First-principles data

In experiments on YTaO4 (P2/c), the volume is 12.25 Å³/atom (diffraction). We ran r²SCAN on M-yttrium tantalate and found that its V/N is 12.3 Å³ per atom.
We ran PET-OMat-S (machine-learned potential) on InW3 (Fm-3m) and found that its V/N is 17.2 Å³ per atom.
We ran GGA-PBEsol on ordered MgS0.5Te0.5 (P3m1, trigonal) and found that its V/N is 27.5 Å³ per atom.
We ran MACE-MPA-0 (machine-learned potential) on LiGaSSe (P3m1, trigonal) and found that its V/N is 18.1 Å³ per atom.
When Y2Sc2InGa2N7 (Imm2, orthorhombic) is calculated with PET-OMat-S (machine-learned potential), the V/N is 12.3 Å³ per atom.
Experiment gives LiCoO2 (R-3m) a volume of 8.06 Å³/atom (diffraction). When layered lithium cobalt oxide is calculated with CHGNet 0.3.0 (machine-learned potential), the V/N is 8.2 Å³ per atom.
When Zn2SnSiN4 (Pc) is calculated with PW91, the V/N is 12.2 Å³ per atom.
We ran DFT-LDA on ordered PtTe0.5Se1.5 (P2/m, monoclinic) and found that its V/N is 21.1 Å³ per atom.
When Sb4Se3STe2 (Pm) is calculated with PET-OMat-S+D3(BJ) (machine-learned potential), the V/N is 27.6 Å³ per atom.
When LaLuZr2O7 (Imma, orthorhombic) is calculated with r²SCAN+rVV10, the V/N is 13.5 Å³ per atom.
When MoSi (P2_13, cubic) is calculated with SevenNet-0 (machine-learned potential), the V/N is 14.6 Å³ per atom.
We ran MACE-MPA-0+D3(BJ) (machine-learned potential) on ordered In0.5Ga0.5Se (P3m1, trigonal) and found that its V/N is 27.3 Å³ per atom.
When CoNiAs2 (Pnnm, orthorhombic) is calculated with CHGNet 0.3.0 (machine-learned potential), the V/N is 14.2 Å³ per atom.
When ordered Mg0.5Cd0.5S0.5Te0.5 (R3m, rhombohedral) is calculated with SevenNet-0 (machine-learned potential), the V/N is 29.7 Å³ per atom.
Experiment gives ZnSnAs2 (I-42d) a volume of 25.04 Å³/atom (diffraction). When chalcopyrite zinc tin arsenide is calculated with optB88-vdW, the V/N is 26.8 Å³ per atom.
When Fe3Ni2 (I4/mmm, tetragonal) is calculated with GGA-PBEsol, the V/N is 10.9 Å³ per atom.